{"compound": "V₆MoRu", "space_group": "P4/mmm", "method": "PBEsol", "ΔHf [eV/atom]": -0.2}
{"compound": "RbKPb₂Sb₂", "space_group": "P3m1", "method": "MGGAC", "orientationally averaged effective hole mass (harmonic average) [m₀]": 0.396}
{"compound": "Ni₅AuIn₂", "space_group": "I4/mmm", "system": "constrained to the CoNi₅In₂ lattice", "method": "PBEsol", "transverse wave speed cT in a polycrystalline solid [km/s]": 2.623, "θD^el [K]": 377.9}
{"compound": "orthorhombic Ti₃Sn", "method": "r2SCAN+SOC", "theoretical Eg [eV]": 0.0}
{"compound": "Sc₃P₂Bi", "space_group": "P6₃/mmc", "method": "PBEsol", "cell volume per atom [Å³/atom]": 20}
{"compound": "W₃S₂Se₄", "space_group": "P3m1", "system": "under uniaxial strain of +1% in the [11-20] direction", "method": "r2SCAN+D3(BJ)", "electron effective mass [m₀]": 0.40}
{"compound": "rock-salt TaC", "method": "LAK", "ΔHf [eV/atom]": -0.7, "lab value": "formation enthalpy -142.7 kJ/mol (298.15 K)"}
{"compound": "Ba3NbFe2S9", "space_group": "P-3m1", "method": "PET-OMat-S (machine-learned potential)", "modulus of rigidity (Hill average) [GPa]": 21.24, "Hill-averaged Young's modulus [GPa]": 56.99, "single-crystal elastic constant C11 [GPa]": 99.60, "single-crystal elastic constant C12 [GPa]": 44.72, "single-crystal elastic constant C13 [GPa]": 37.77, "single-crystal elastic constant C33 [GPa]": 99.94}
{"compound": "CaZnGe", "space_group": "P6₃/mmc", "method": "r2SCAN", "length of lattice vector a [Å]": 4.258, "unit-cell parameter c [Å]": 8.260, "crystallographic density Dx [g/cm³]": 4.561, "mean nearest-neighbor separation [Å]": 2.709}
{"compound": "AuPd₄In", "space_group": "Cmmm", "method": "HSEsol", "θD^el [K]": 261.0}
{"compound": "Mg₃MoN₄", "space_group": "Pmn2₁", "system": "+1.5% isotropic strain within the (010) plane", "method": "r2SCAN", "remark": "doubtful", "orientationally averaged effective hole mass (harmonic average) [m₀]": 1.748}
{"compound": "K₂Ba₂SbBi", "space_group": "P4mm", "method": "PET-OMAD-S (machine-learned potential)", "remark": "without LO-TO splitting", "highest optical phonon frequency at Γ [1/cm]": 117}
{"compound": "In₂GaAs₃", "space_group": "C2/m", "system": "P = 1 GPa", "method": "PBEsol", "distance from indium to the furthest atom in its first coordination sphere [Å]": 3.252, "relative change in volume ΔV/V0 [%]": -1.640}
{"compound": "NbSiC₂", "space_group": "R3m", "method": "r2SCAN", "ΔHf [eV/atom]": 0.0}
{"compound": "MoCr₄In", "space_group": "F-43m", "method": "RPA@r2SCAN", "ΔHf [eV/atom]": 0.1}
{"compound": "Ge2TiCl7F", "space_group": "Cm", "method": "rev-vdW-DF2", "remark": "doubtful", "orientationally averaged effective hole mass (harmonic average) [m₀]": 1.391}
{"compound": "NiCu₂Sn₄", "space_group": "C2/m", "method": "PET-OMat-S (machine-learned potential)", "ΔHf [eV/atom]": -0.1}
{"compound": "Sc3RhCo2", "space_group": "I4/mmm", "system": "at 1.5 GPa", "method": "r2SCAN", "cell volume per atom [Å³/atom]": 16}
{"compound": "Sc₃Ti₅N₈", "space_group": "R-3m", "method": "MACE-MPA-0 (machine-learned potential)", "single-crystal elastic constant C44 [GPa]": 172.5, "Hill-averaged Poisson ratio": 0.216, "longitudinal wave velocity of the polycrystalline aggregate [km/s]": 9.706, "transverse wave speed cT in a polycrystalline solid [km/s]": 5.839, "θD^el [K]": 885.2}
{"compound": "AlB2-type MoB₂", "method": "r2SCAN+D3(BJ)", "cell volume per atom [Å³/atom]": 9, "lab value": "volume 8.36 Å³/atom (diffraction)"}
{"compound": "HfZr₂PdNi₃Sb₄", "space_group": "Pm", "system": "-1.6% isotropic strain within the (001) plane", "method": "PBEsol", "DOS within ~0.4 eV of EF [states/eV per atom]": 0.495, "elastic strain energy [meV/atom]": 5.337, "average in-plane normal stress (+ tensile, − compressive) [GPa]": -2.832}
{"compound": "Si2H2Cl4", "space_group": "P21/c", "system": "at 1 GPa", "method": "rVV10", "remark": "without LO-TO splitting", "highest optical phonon frequency at Γ [1/cm]": 2234}
{"compound": "K2NiF4-type Ca2SiO4", "space_group": "I4/mmm", "method": "rigid-ion Morse (force field)", "cell volume per atom [Å³/atom]": 11, "lab value": "Ca2SiO4 (P21/c): volume 12.36 Å³/atom (diffraction)"}
{"compound": "Cr₃Cu", "space_group": "P6₃/mmc", "method": "PET-OMat-S (machine-learned potential)", "bulk modulus B [GPa]": 178}